Calculated properties

[HSE] Mn2FeC6N6 in P-31m: theoretical width of the largest electronic gap close to EF = 4.583 eV, theoretical energy of the lowest unoccupied state relative to the highest occupied state = 4.583 eV, max. atomic spin moment ms = 4.391 μ_B
[r²SCAN] cesium calcium manganese chloride (CsCaMnCl₆) in C2: max. atomic spin moment ms = 3.761 μ_B
[r²SCAN] Au14ZnIn in P4/mmm, neutral In interstitial, 32-atom cell, from the pure elements (remark: doubtful: the cell, or its vacuum, may be too small for this result): E_form = 2.29 eV
[PET-OMat-S (machine-learned potential)] (110) ordered SrS₀.₂₅Se₀.₇₅ surface in P2/c, t_film = 11.0 Å: E_surf = 0.54 J m⁻²
[optB88-vdW] zirconium palladium silicide (Zr₂PdSi₂) in P4/mbm, neutral Si self-interstitial, 40 atoms/cell: DOS within ~0.4 eV of EF = 0.378 states/eV per atom
[r²SCAN] LaCu₂Sb₂S₂O₄ in Fmmm: DOS within ~0.4 eV of EF = 0.352 states/eV per atom
[r²SCAN+SOC] BaPd₂Ga intermetallic in P6₃/mmc, (101̄0) face, t_film = 3.8 Å: E_vac − EF = 2.65 eV
[GGA-PBEsol] CsRbTeSe in P3m1, neutral Se vacancy, supercell size: 36 atoms, reference: pure elements: E_form = 0.76 eV
[OFR2] 1T-TiTe₂, substitutional In impurity at the Ti site, 1 in every 9 substituted (remark: doubtful: it includes the strain energy of another functional's geometry): substitution energy = 2.28 eV
[MACE-MPA-0 (machine-learned potential)] scandium selenide (Sc₂Se₃) in Fddd: formation energy from the elements = -1.72 eV per atom
[MEAM (force field)] VNi₃ intermetallic in Pmmn: GH = 132.1 GPa, VRH Young's modulus = 326.4 GPa, Poisson's ratio (Voigt–Reuss–Hill average) = 0.236, aggregate compressional wave velocity VP = 6.965 km s⁻¹, polycrystalline transverse sound velocity = 4.095 km s⁻¹, Debye temperature ΘD from the average sound velocity = 590.8 K
[N12] NiCu₂Al intermetallic in R3m, (112̄0) face, t_film = 7.9 Å: DOS within ~0.2 eV of EF = 0.489 states/eV per atom
[r²SCAN] Mg₂TeSO₈ in P4̄m2: average volume per atom = 22.7 Å^3/atom
[r²SCAN+SOC] V5GaAl2 in I4/mmm, (100) surface, 5.5 Å film: DOS within ~0.2 eV of EF = 0.887 states/eV per atom
[r²SCAN+SOC] barium palladium phosphide (BaPdP) in I4₁md, (100) face, t_film = 8.7 Å: E_vac − EF = 2.66 eV
[GGA-PBEsol] Y₂Rh₃Sn₅ intermetallic in P2₁, substitutional Al impurity at the Sn site (site 5 of 5), 1 in every 20 substituted: DOS within ~0.4 eV of EF = 0.441 states/eV per atom
[HSE] UNi₂Sn intermetallic in Fm3̄m, neutral Sn vacancy, 32 atoms/cell: DOS within ~0.4 eV of EF = 0.532 states/eV per atom, near-EF spin polarization = 33.63 %, net magnetic moment of the simulation cell (spin only) = 15.23 μ_B, max. atomic spin moment ms = 1.876 μ_B
[BLYP] Co₅CuAl₆ intermetallic in Cmmm, substitutional Mn impurity at the Co site (site 3 of 3), 10% Mn doping: DOS within ~0.4 eV of EF = 0.548 states/eV per atom, max. atomic spin moment ms = 0.009 μ_B
[PBEsol+U] strontium cobalt nitride (SrCo₂N₂) in I4/mcm, (100) face, t_film = 12.0 Å (remark: doubtful: it includes the strain energy of another functional's geometry): E_surf = 2.10 J m⁻²
[GGA-PBEsol] Zr2Rh2In in P4/mbm, (100) surface, 3.7 Å film: DOS within ~0.2 eV of EF = 1.021 states/eV per atom
[DD-RSH-CAM] RbKNaCuF₆ in F4̄3m: max. atomic spin moment ms = 1.512 μ_B
[GGA-PBEsol] Y₂SiGeO₇ in P4₃ (remark: doubtful): hole effective mass (harmonic mean over directions) = 6.242 mₑ
[HSE] WAlO4 in C2/m: lattice constant a = 9.097 angstrom, b-axis length = 5.707 angstrom, c-axis length = 4.552 angstrom [expt.: a = 9.069, b = 5.705, c = 4.541 Å (X-ray diffraction, on the paper's own axes)]
[GGA-PBEsol] filled skutterudite LaRu₄As₁₂, substitutional Pt impurity at the Ru site, 1 in every 8 substituted: DOS within ~0.4 eV of EF = 0.165 states/eV per atom
[MACE-MPA-0 (machine-learned potential)] SrAg₄Zn intermetallic in P6̄m2: elastic modulus C44 = 20.13 GPa, Poisson's ratio (Voigt–Reuss–Hill average) = 0.326, aggregate compressional wave velocity VP = 3.305 km s⁻¹, polycrystalline transverse sound velocity = 1.678 km s⁻¹, Debye temperature ΘD from the average sound velocity = 199.6 K
[HSE] Ir6NiGa5 in Immm, (001) surface, 19.1 Å film: DOS within ~0.2 eV of EF = 0.203 states/eV per atom, near-EF spin polarization = 2.53 %, max. atomic spin moment ms = 1.339 μ_B
[HSE] CoPt₃ intermetallic in R3̄m, (112̄0) face, t_film = 8.2 Å: theoretical energy gap = 0.00 eV
[r²SCAN+D4] cesium gallium hydride (CsGaH₄) in Pnma, neutral Cs self-interstitial, supercell size: 48 atoms, reference: pure elements (remark: doubtful: it includes the strain energy of another functional's geometry): E_form = 1.65 eV
[r²SCAN+SOC] (112̄0) CdZn₃S₂Te₂ surface in P3m1, t_film = 4.1 Å (remark: doubtful: it includes the strain energy of another functional's geometry): E_surf = 0.25 J m⁻²
[HISS] (100) HPN₂ surface in P2₁2₁2₁, t_film = 9.3 Å: theoretical energy gap = 3.98 eV
[N12] palladium gold tin antimonide (PdAuSnSb) in P3m1, (112̄0) face, t_film = 4.2 Å: E_vac − EF = 3.82 eV
[mTASK] radium gallium bromide (RaGa₂Br₆) in R3 (remark: doubtful): electron band mass = 3.66 mₑ